Simulation summary

CsCl-type AuMg, (001) in-plane biaxial strain of +1.5%; WC; cell volume per atom: 17.8 Å^3/atom; vs expt.: unstrained AuMg (Pm-3m): volume 17.31 Å³/atom (diffraction)
hexagonal NiSn (No. 194); HISS; cell volume per atom: 16.6 Å^3/atom; vs expt.: volume 18.18 Å³/atom (diffraction)
rhombohedral Sr5Mg (No. 155); PBEsol; isotropically averaged Drude plasma energy: 1.533 eV; bare in-plane plasma frequency ω_p,ab: 1.315 eV; c-axis Drude plasma frequency: 1.895 eV; ρ_0λ averaged over transport directions: 42.60 10⁻¹⁶ Ω m²; ab-plane ρ × λ: 58.91 10⁻¹⁶ Ω m²; ρλ product along [001]: 27.42 10⁻¹⁶ Ω m²
chalcopyrite CuGaSe2 (No. 122), (100) biaxial strain, ε_∥ = +1%, ε_⊥ = 0; PET-OMat-S (machine-learned potential); lowest zone-center optical phonon frequency (negative if imaginary): 60.44 1/cm
rhombohedral MgAcGeBr (No. 166); HSE06+D3(BJ); computed direct gap E_g,dir: 1.531 eV
rhombohedral In3AlPSb3 (No. 160); r2SCAN; formation enthalpy: -0.26 eV/atom
HgCd4SSe4 (R3m), on the lattice of HgZn4SSe4; PET-OMAD-S (machine-learned potential) (remark: without LO-TO splitting); top zone-centre optical mode: 349 1/cm
tetragonal Co4NbV3 (No. 139); PBEsol (remark: without LO-TO splitting); top zone-centre optical mode: 326 1/cm